DFT results

brannerite CeTi₂O₆ / DFT (r2SCAN) / volume: 12.4 Å³ per atom; vs experimental value: CeTi2O6 (C2/c): volume = 12.28 Å³/atom (diffraction)
P2O5 (C2/c) / DFT (r2SCAN) / shear modulus: 103 GPa / E-modulus: 260 GPa; vs experimental value: P2O5 (amorphous): shear modulus = 12.1 GPa, Young's modulus = 31.1 GPa